PET-MAD-S 1.6+D3(BJ) (machine-learned potential) predicts that orthorhombic TiSiO4 (#30) (remark: without LO-TO splitting) has a highest zone-center phonon frequency of 879 cm-1.
GGA-PBEsol predicts that tetragonal NbMoAg2Al4 (#115) (remark: without LO-TO splitting) has a highest zone-center phonon frequency of 380 cm-1.
r²SCAN predicts that trigonal ordered PbHg0.5Zn0.5S2 (#156) (on the lattice of Cd2HgZnS4) has a theoretical band gap of 0.47 eV.
GGA-PBEsol predicts that rhombohedral Ti2GeC (#166) has a resistivity times mean free path, ρλ (in the basal plane) of 11.21 10⁻¹⁶ Ω m² and a resistivity times mean free path, ρλ (along c) of 14.94 10⁻¹⁶ Ω m².
LDA gives trigonal Sn3SeS5 (#156) a mean electron effective mass of 0.40 m_e.
HSE predicts that orthorhombic Be4SO3 (#38) (-1% biaxial strain in the (001) plane) has a theoretical band gap of 4.13 eV.
r²SCAN gives tetragonal SiO2 (#82) a mean electronic relative permittivity of 2.062, a long-wavelength refractive index (mean over directions) of 1.436 and a birefringence (extraordinary less ordinary index) of 0.002. In the lab, SiO2 (amorphous) shows an electronic permittivity of 2.15 (high-frequency dielectric constant). In the lab, SiO2 (phase not stated) shows a size of the birefringence of 0.009. In the lab, SiO2 (quartz, P3121) shows a refractive index of 1.544 (at 589 nm, birefringent).
GGA-PBEsol gives orthorhombic IrNiSi2 (#31) a bulk modulus of 208 GPa.
GGA-PBEsol predicts that tetragonal Mg3BN3 (#123) (+2.4% uniaxial strain along [110]) has a volume of 10.8 Å³/atom. In experiments on unstrained Mg3BN3 (P63/mmc), the volume is 12.46 Å³/atom (diffraction).
HSE predicts that tetragonal Cu2ZnPbSe4 (#121) has a density of states within about 0.2 eV of the Fermi level of 0.096 states/eV per atom.
GGA-PBEsol predicts that hexagonal PbSe (#194) has a volume of 28.8 Å³/atom. Experiment gives PbSe (Fm-3m) a volume of 28.71 Å³/atom (diffraction).
GGA-PBEsol gives monoclinic ordered ZnS0.75Te0.125Se0.125 (#6) a formation energy of -0.73 eV/atom.